Simulation summary

* Li<sub>6</sub>CdZn [R-3m], Au incorporated on the Li sublattice (next to 1 Cd, 10 Li and 3 Zn), 1 in 24: GGA-PBEsol average DOS within approximately ±0.4 eV of the Fermi level 0.405 states/eV per atom
* Ga<sub>7</sub>AsSb<sub>6</sub> [Cm], S incorporated on the Sb sublattice (site 3 of 6), 1 in 18: GGA-PBE ΔE<sub>sub</sub> -0.08 eV
* InGaSSe [Pm]: PBE+rVV10L (remark: doubtful: it includes the strain energy of another functional's geometry) enthalpy of formation -0.55 eV atom⁻¹
* RuSe2 [Pa-3], (001) surface, 11.9 Å film: GGA-PBE ionization energy 4.93 eV
* GaAl2Sb3 [Imm2], (100) surface, 8.7 Å film: revPBE+D3 (remark: doubtful: it includes the strain energy of another functional's geometry) surface energy per unit area 0.73 J/m^2
* (100)-oriented Ti<sub>2</sub>Mo<sub>3</sub> surface [C2/m], 19.0 Å film: GGA-PBEsol surface energy per unit area 2.49 J/m^2
* In2GaAlN4 [I-4], Hg substituting for Ga, 1 in 4: GGA-PBE (remark: doubtful) theoretical widest band gap in the vicinity of the Fermi level 0.329 eV
* TiS2 [P-3m1], sheet, 1 layer: PBE+D3(BJ) enthalpy of formation -1.30 eV atom⁻¹
* beta-Li<sub>3</sub>VO<sub>4</sub>, neutral interstitial Cu, 32-atom cell: GGA-PBEsol total magnetization of the cell 0.998 μ_B, highest spin moment of any atom 0.337 μ_B
* eta2-AlCu: EAM (force field) mean atomic volume 13.4 A^3/atom; vs measured: volume 14.03 Å³/atom (diffraction)
* (11-20)-oriented rhombohedral Bi surface [R-3m], 6.9 Å film: r2SCAN+rVV10 ionization energy 4.66 eV
* (11-20)-oriented Cr<sub>2</sub>SbTe surface [P-6m2], 8.0 Å film: DFT-LDA (remark: doubtful: it includes the strain energy of another functional's geometry) surface energy per unit area 1.10 J/m^2
* In<sub>3</sub>AlO<sub>6</sub> [R3], neutral In-on-Al antisite, 40-atom cell, from the pure elements: DFT-LDA (remark: doubtful: it includes the strain energy of another functional's geometry) formation enthalpy 3.55 eV
* BiSb<sub>3</sub>Se<sub>3</sub>Te<sub>3</sub> [Cm]: PET-MAD-S 1.6+D3(BJ) (machine-learned potential) K<sub>0</sub> 32 GPa
* In<sub>2</sub>GaAlAs<sub>4</sub> [Cm]: r²SCAN theoretical band gap 0.63 eV
* Bi<sub>2</sub>Sb<sub>2</sub>Se<sub>3</sub>Te<sub>3</sub> [Cm], 2D form, 2 layers: HSE06@PBE (remark: doubtful) ionization energy 5.53 eV
* Al<sub>2</sub>TaVO<sub>8</sub> [Cm]: GGA-PBE theoretical widest band gap in the vicinity of the Fermi level 2.287 eV, theoretical HOMO-LUMO gap 2.287 eV
* GeBiSbTe4, sheet: GGA-PBEsol ionization energy 5.10 eV
* (11-20)-oriented Sc<sub>3</sub>AlN<sub>4</sub> surface [R-3m], 4.7 Å film: GGA-PBEsol electron work function 3.46 eV
* (100)-oriented TiNiSi<sub>2</sub> surface [Pmn2<sub>1</sub>], 5.7 Å film: DFT-LDA average DOS within approximately ±0.2 eV of the Fermi level 0.707 states/eV per atom
* WSiC2 [R3m], Al substituting for Si, 1 in 7: GGA-PBE (remark: doubtful: it includes the strain energy of another functional's geometry) ΔE<sub>sub</sub> -0.04 eV
* GaAlO<sub>3</sub> [R-3], Sn incorporated on the Ga sublattice, 1 in 8: GGA-PBE unit-cell edge length a 4.982 Å, c-axis length 13.54 Å, average bond length at the dopant site (6 nearest neighbors) 2.190 Å, change in cell volume per atom 3.053 %
* (100)-oriented YZnAsO surface [P4/nmm], 4.0 Å film: GGA-PBE surface energy per unit area 0.68 J/m^2
* ZrTi5N6 [P-3m1], neutral Ti vacancy (site 1 of 3), 48-atom cell: DFT-LDA average DOS within approximately ±0.4 eV of the Fermi level 0.367 states/eV per atom
* Ge<sub>4</sub>SeS<sub>3</sub>, 2D form: HSE theoretical band gap 2.08 eV
* (11-20)-oriented CaCd<sub>2</sub>As<sub>2</sub> surface [P-3m1], 8.9 Å film: MS2 EA 3.77 eV
* (010)-oriented CrFeTe<sub>2</sub> surface [Imm2], 5.7 Å film: GGA-PBE average nearest-neighbor distance ⟨d<sub>NN</sub>⟩ 2.605 Å, slab thickness d between the centres of the outermost atoms 5.457 Å, min. internuclear distance 2.324 Å
* Sc3Al2N5 [I4/mmm], O substituting for N (next to 4 Al and 2 Sc), 10% O: GGA-PBEsol unit-cell edge length a 3.082 Å, c-axis length 21.48 Å, average bond length at the dopant site (6 nearest neighbors) 2.183 Å, change in cell volume per atom -0.056 %
* MoSeTe [P-6m2], Sb incorporated on the Mo sublattice (next to 6 Se), 1 in 8: SevenNet-l3i5 (machine-learned potential) (remark: doubtful: it includes the strain energy of another functional's geometry) ΔE<sub>sub</sub> 2.83 eV
* (010)-oriented CoNiGeSi surface [Pmn2<sub>1</sub>], 15.8 Å film: GGA-PBEsol average nearest-neighbor distance ⟨d<sub>NN</sub>⟩ 2.288 Å, slab thickness d between the centres of the outermost atoms 14.97 Å, min. internuclear distance 2.240 Å
* wurtzite ZnO [P63mc], (10-10) surface, 5.6 Å film: GGA-PBEsol theoretical band gap 1.29 eV; vs measured: bulk ZnO (P63mc): band gap 3.44 eV (0 K, direct)
* In<sub>3</sub>P<sub>2</sub>Sb [Imm2]: r²SCAN theoretical direct band gap 0.317 eV